Simulation summary

zinc-blende GaAs in F-43m (-1.6% biaxial strain in the (001) plane) was studied in Tersoff (force field) (remark: without LO-TO splitting), where its highest zone-center phonon frequency equals 361 cm-1. As measured, unstrained GaAs (F-43m) has a highest zone-centre phonon of 269 cm⁻¹ (far-infrared ellipsometry).
AlInO3 in R3m was studied in mBJ, where its theoretical smallest direct gap equals 4.405 eV.